Simulation summary

According to G0W0@r2SCAN, trigonal LaLi3Sb2 [P-3m1] (start: r²SCAN) has a lowest direct QP gap from one-shot GW starting from r2SCAN of 1.22 eV and a lowest direct bandgap relative to the fundamental bandgap (one-shot GW from r2SCAN) of 0.82 eV. According to G0W0@r2SCAN, hexagonal Cs2F3O3Tc [P63mc] (start: r²SCAN) has a lowest direct QP gap from one-shot GW starting from r2SCAN of 6.20 eV and a lowest direct bandgap relative to the fundamental bandgap (one-shot GW from r2SCAN) of 0.00 eV. At the G0W0@r2SCAN level, monoclinic AgIrS2 [P21/m] (start: r²SCAN) shows a lowest direct QP gap from one-shot GW starting from r2SCAN of 1.81 eV and a lowest direct bandgap relative to the fundamental bandgap (one-shot GW from r2SCAN) of 0.23 eV. At the G0W0@r2SCAN level, zircon-type O4ScV [I41/amd] shows a lowest direct QP gap from one-shot GW starting from r2SCAN of 4.68 eV and a lowest direct bandgap relative to the fundamental bandgap (one-shot GW from r2SCAN) of 0.00 eV. Measurements on it find an optical gap of 3.49 eV (77 K, lowest band of the luminescence excitation spectrum). At the G0W0@r2SCAN level, orthorhombic HfLa2SeTe4 [Pnma] (start: r²SCAN) shows a lowest direct QP gap from one-shot GW starting from r2SCAN of 1.33 eV and a lowest direct bandgap relative to the fundamental bandgap (one-shot GW from r2SCAN) of 0.00 eV. At the G0W0@r2SCAN level, trigonal Ac2S2Te [P-3m1] (start: r²SCAN) shows a lowest direct QP gap from one-shot GW starting from r2SCAN of 3.86 eV and a lowest direct bandgap relative to the fundamental bandgap (one-shot GW from r2SCAN) of 0.28 eV. According to G0W0@r2SCAN, monoclinic AlBr2Cl4Rh [C2/c] (start: r²SCAN) has a lowest direct QP gap from one-shot GW starting from r2SCAN of 3.58 eV and a lowest direct bandgap relative to the fundamental bandgap (one-shot GW from r2SCAN) of 0.02 eV. According to G0W0@r2SCAN, Cd6Te5S [P3m1] (start: r²SCAN) has a lowest direct QP gap from one-shot GW starting from r2SCAN of 1.40 eV and a lowest direct bandgap relative to the fundamental bandgap (one-shot GW from r2SCAN) of 0.00 eV. According to G0W0@r2SCAN, orthorhombic IO4Sr2V [Pbcm] (start: r²SCAN) has a lowest direct QP gap from one-shot GW starting from r2SCAN of 5.54 eV and a lowest direct bandgap relative to the fundamental bandgap (one-shot GW from r2SCAN) of 0.02 eV. According to G0W0@r2SCAN, hexagonal Cl2Hf [P63/mmc] (start: r²SCAN) has a lowest direct QP gap from one-shot GW starting from r2SCAN of 2.41 eV and a lowest direct bandgap relative to the fundamental bandgap (one-shot GW from r2SCAN) of 0.90 eV. At the G0W0@r2SCAN level, chalcopyrite As2CdGe [I-42d] (start: r²SCAN) shows a lowest direct QP gap from one-shot GW starting from r2SCAN of 0.41 eV and a lowest direct bandgap relative to the fundamental bandgap (one-shot GW from r2SCAN) of 0.00 eV. Measurements on it find a band gap of 0.57 eV. At the G0W0@r2SCAN level, cubic AlBa2O6Ta [Fm-3m] (start: r²SCAN) shows a lowest direct QP gap from one-shot GW starting from r2SCAN of 5.71 eV and a lowest direct bandgap relative to the fundamental bandgap (one-shot GW from r2SCAN) of 0.00 eV. According to G0W0@r2SCAN, orthorhombic BaHf2Pb2S7 [Cmc21] (start: r²SCAN) has a lowest direct QP gap from one-shot GW starting from r2SCAN of 2.21 eV and a lowest direct bandgap relative to the fundamental bandgap (one-shot GW from r2SCAN) of 0.00 eV. At the G0W0@r2SCAN level, In2TeS2 [I41md] (start: r²SCAN) shows a lowest direct QP gap from one-shot GW starting from r2SCAN of 3.12 eV and a lowest direct bandgap relative to the fundamental bandgap (one-shot GW from r2SCAN) of 0.03 eV. According to G0W0@r2SCAN, SrHfO3 [Pnma] has a lowest direct QP gap from one-shot GW starting from r2SCAN of 6.56 eV and a lowest direct bandgap relative to the fundamental bandgap (one-shot GW from r2SCAN) of 0.04 eV. As measured, SrHfO3 (Pnma) has a band gap of 6.1 eV (film, spectroscopic ellipsometry). At the G0W0@r2SCAN level, rocksaline MgMoN2 (start: r²SCAN) shows a lowest direct QP gap from one-shot GW starting from r2SCAN of 2.29 eV and a lowest direct bandgap relative to the fundamental bandgap (one-shot GW from r2SCAN) of 1.02 eV. At the G0W0@r2SCAN level, Si4B4O7N4H2 [Pm] (start: r²SCAN) shows a lowest direct QP gap from one-shot GW starting from r2SCAN of 7.48 eV and a lowest direct bandgap relative to the fundamental bandgap (one-shot GW from r2SCAN) of 0.21 eV. At the G0W0@r2SCAN level, Ba2RhNbO6 [Fm-3m] (start: r²SCAN) shows a lowest direct QP gap from one-shot GW starting from r2SCAN of 2.65 eV and a lowest direct bandgap relative to the fundamental bandgap (one-shot GW from r2SCAN) of 0.00 eV. According to G0W0@r2SCAN, MgPdBr6 [P-31c] (start: r²SCAN) has a lowest direct QP gap from one-shot GW starting from r2SCAN of 2.65 eV and a lowest direct bandgap relative to the fundamental bandgap (one-shot GW from r2SCAN) of 0.05 eV. According to G0W0@r2SCAN, PdS2O7 [Cmcm] has a lowest direct QP gap from one-shot GW starting from r2SCAN of 3.13 eV and a lowest direct bandgap relative to the fundamental bandgap (one-shot GW from r2SCAN) of 0.02 eV. According to G0W0@r2SCAN, orthorhombic TiO(SO4)·H2O [P212121] has a lowest direct QP gap from one-shot GW starting from r2SCAN of 4.94 eV and a lowest direct bandgap relative to the fundamental bandgap (one-shot GW from r2SCAN) of 0.01 eV. According to G0W0@r2SCAN, YZnAsO [R-3m] (start: r²SCAN) has a lowest direct QP gap from one-shot GW starting from r2SCAN of 1.75 eV and a lowest direct bandgap relative to the fundamental bandgap (one-shot GW from r2SCAN) of 0.07 eV. As measured, YZnAsO (P4/nmm) has a band gap of 1.9 eV (optical). According to G0W0@r2SCAN, trigonal Te2Th [P-3m1] (start: r²SCAN) has a lowest direct QP gap from one-shot GW starting from r2SCAN of 2.51 eV and a lowest direct bandgap relative to the fundamental bandgap (one-shot GW from r2SCAN) of 0.39 eV. At the G0W0@r2SCAN level, tetragonal ClLuO4W [P4/nmm] shows a lowest direct QP gap from one-shot GW starting from r2SCAN of 7.00 eV and a lowest direct bandgap relative to the fundamental bandgap (one-shot GW from r2SCAN) of 0.00 eV.